First-principles data

When InGaAlN3 in P3m1 (-2.4% biaxial strain in the (0001) plane, other dimensions held) is calculated with DFT (PBE), the calculated band gap is 0.75 eV.

When Na4BrF3 in Pm-3m is calculated with DFT (PBEsol) (remark: doubtful: the cell and its end members may not have kept one structure), the energy of mixing from NaF and NaBr in the Fm-3m structure is 201.5 meV/atom.

We ran WC on TaWAl$_{6}$ in Cmmm and found that its density of states within about 0.2 eV of the Fermi level is 0.358 states/eV per atom.

When SrWSe4 in I41/a is calculated with DFT (PBE), the mean electron effective mass is 0.76 m_e.

We ran DFT (PBEsol) on tetragonal perovskite lead titanate (-2.4% biaxial strain in the (001) plane) (remark: without LO-TO splitting) and found that its highest zone-center phonon frequency is 739 cm-1. Measurements on unstrained PbTiO3 (tetragonal, P4mm) find a highest zone-centre phonon of 794 cm⁻¹ (single crystal, A1(LO3) mode, Raman).

We ran PET-OMat-S+D3(BJ) (machine-learned potential) on MgO (magnesium oxide) and found that its bulk modulus is 157 GPa. Measurements on it find a bulk modulus of 161.6 GPa (rocksalt, single crystal, ultrasonic resonance).

We ran PET-MAD-S 1.6 (machine-learned potential) on B2 ZrOs and found that its volume is 17.5 Å³/atom. In the lab, ZrOs (Pm-3m) shows a volume of 17.37 Å³/atom (diffraction).

We ran DFT (PBEsol) on rock-salt ScS in Fm-3m and found that its density of states within about 0.4 eV of the Fermi level is 0.508 states/eV per atom, its shear modulus (Hill average) is 57.96 GPa, its Young's modulus (Hill average) is 148.1 GPa, its elastic constant C11 is 267.6 GPa, its elastic constant C12 is 32.35 GPa and its elastic constant C44 is 34.55 GPa.